NiPd3Au3In2 (Cm) by r²SCAN → density of states within about 0.4 eV of the Fermi level 0.454 states/eV per atom, energy of mixing from Pd4Au3In2 and Ni4Au3In2 in the C2/m structure 14.65 meV/atom
alpha-PbO2-type SnO2 (Pbcn), B substituting for Sn, 1 in 8 by GGA-PBEsol → net spin moment of the cell 1 μB, largest spin moment on one atom 0.463 μB
Sr4Sb3 (I-43d, cubic), neutral Sb monovacancy (V_Sb), supercell size: 28 atoms, chemical potential limit: Sr-rich by GGA-PBEsol → formation energy -1.7 eV
Ni6In2Sn3Sb (Pmm2) by r²SCAN → calculated band gap 0.0 eV
MnPd4Cu4 (I4/mmm, tetragonal) by MACE-MPA-0 (machine-learned potential) → formation energy -0.2 eV/atom
Hf8CN5 (Cm, monoclinic), neutral O in an interstitial position (O_i), supercell size: 28 atoms by HISS → density of states within about 0.4 eV of the Fermi level 0.324 states/eV per atom
RbCl2 (100) (I4/mmm, tetragonal), 9.0-Å-thick slab by HISS → ionization energy 7.2 eV
CsHg (P-1, triclinic), substitutional Al impurity at the Hg site (Al_Hg) (7-fold site), substituted fraction x = 1/16 by r²SCAN → substitution energy 1.0 eV
Ti6Al2O (P-3m1, trigonal) by GGA-PBEsol → volume 15 Å³/atom
Sc2TiPt9 (P4/mmm) by rev-vdW-DF2 → density of states within about 0.4 eV of the Fermi level 0.518 states/eV per atom
SrAgAuSiTe3Se (P1) by PET-OMat-S (machine-learned potential) → formation energy -0.5 eV/atom
KCdSbCl6 (11-20) (P312, trigonal), 13.7-Å-thick slab by r²SCAN → mean distance to the nearest neighbour 2.573 Å, distance between the film's outermost nuclei 12.64 Å, shortest distance between two atoms 2.391 Å
Sr2TlSbO6 (R-3), Pb substituting for Tl, 1 in 4 by r²SCAN → lattice constant a 5.910 Å, lattice constant c 14.06 Å, mean distance from the doped site to its 6 nearest neighbours 2.239 Å, change in volume per atom 0.974 %
YScPd2Ga2 (11-20) (P-3m1, trigonal), 8.8-Å-thick slab by GGA-PBEsol → density of states within about 0.2 eV of the Fermi level 0.843 states/eV per atom
zinc blende BaS by MACE-MPA-0 (machine-learned potential) → volume 43 Å³/atom; vs expt.: BaS (Fm-3m): volume = 32.58 Å³/atom (diffraction)
WPt4 (I4/m, tetragonal) by r2SCAN+D3(BJ)-ATM+SOC → density of states within about 0.2 eV of the Fermi level 0.753 states/eV per atom